DFT (PBE) gives a (112̄0) slab of Zn₂HgCdS₄ (P3m1) (3.9 Å slab) (remark: doubtful: it includes the strain energy of another functional's geometry) a surface energy of 0.28 J/m2.
RPBE gives Pb₂Au₄As₃Sb (Cm) a density of states within about 0.4 eV of the Fermi level of 0.383 states/eV per atom.
DFT (PBE) predicts that the (11-20) surface of NaLaOSe (R3m) (12.0 Å film) has an ionization energy of 4.13 eV.
revPBE gives a (001) slab of scheelite-type VYO₄ (5.7 Å slab) (remark: doubtful: it includes the strain energy of another functional's geometry) a surface energy of 0.48 J/m2.
DFT (PBE) predicts that GaAl₂InP₄ (Cm) has a mean electron mass of 0.22 m_e.
PW91 gives a (112̄0) slab of HgMg₃STe₃ (P3m1) (8.9 Å slab) a calculated band gap of 2.02 eV.
SevenNet-0+D3(BJ) (machine-learned potential) gives Hg at the Sc position in ScIn3N4 (Pm-3m) (1/4 substitution) a substitution energy of 5.74 eV.
PBE+D4 gives BiSb3Se2Te4 (Cm) a volume of 30.7 Å³/atom.
DFT (PBEsol) predicts that a (110) slab of zinc-blende AlP (11.6 Å slab) has an electron affinity of 4.59 eV.
DFT (LDA) predicts that Si_{P} in Pd₃P₂S₈ (P3̄m1) (substitution level 1/4) (remark: doubtful: it includes the strain energy of another functional's geometry) has a substitution energy of -0.19 eV.
revPBE predicts that a (100) slab of tetragonal HfO₂ (3.6 Å slab) (remark: doubtful: it includes the strain energy of another functional's geometry) has a surface energy of 0.77 J/m2.
DFT (PBE) predicts that a (101̄0) slab of Bi₂YLi₃ (P3̄m1) (4.0 Å slab) has a work function of 3.35 eV.
MACE-MPA-0+D3(BJ) (machine-learned potential) gives ZrHfBr₄Cl₄ (P2) a shear modulus (Hill average) of 7.43 GPa, a Young's modulus (Hill average) of 18.63 GPa, a highest zone-centre vibration of the computed cell of 366.3 cm⁻¹, an energy of mixing from HfZrCl8 and HfZrBr8 in the P2 structure of -4.444 meV/atom and a Poisson's ratio (Hill average) of 0.254.
PBE0@PBE predicts that a (112̄0) slab of MgBaC₂O₆ (R3̄m) (7.5 Å slab) has an ionization energy of 8.21 eV.
DFT (PBE) predicts that a (001) slab of B1 LaSb (19.6 Å slab) has a work function of 3.85 eV.
Measurements on Cs3Sb2Br9 (P-3m1) find a volume of 37.80 Å³/atom (diffraction). MACE-MPA-0 (machine-learned potential) predicts that Cs₃Sb₂Br₉ (P3̄m1) has a volume of 40.9 Å³/atom.